DFT results

| Formula | Symmetry | Case | expt. | Method | Result |
|---|---|---|---|---|---|
| Ti2CoNi3Si6 | #38 | neutral nickel on the silicon site (NiSi) (next to 2 Co, 2 Ni, 4 Si and 2 Ti), 24-atom supercell | - | r²SCAN | density of states within about 0.4 eV of the Fermi level 0.445 states/eV per atom |
| SiC7 | #111 | neutral vacant carbon site (VC) (site 2 of 3), biaxially strained by -1% in the (001) plane, supercell of 32 atoms, carbon-rich | - | GGA-PBE | defect formation energy 3.13 eV |
| HfO2 | #29 | neutral vacant hafnium site (VHf), 24-atom supercell | - | r2SCAN+D3(BJ)-ATM | net spin moment of the cell 4 μB; largest spin moment on one atom 0.860 μB |
| orthorhombic GeS | Pnma | - | smallest direct gap 1.6 eV (single crystal, room-temperature absorption) | PBE0@PBE | computed smallest direct gap 2.691 eV |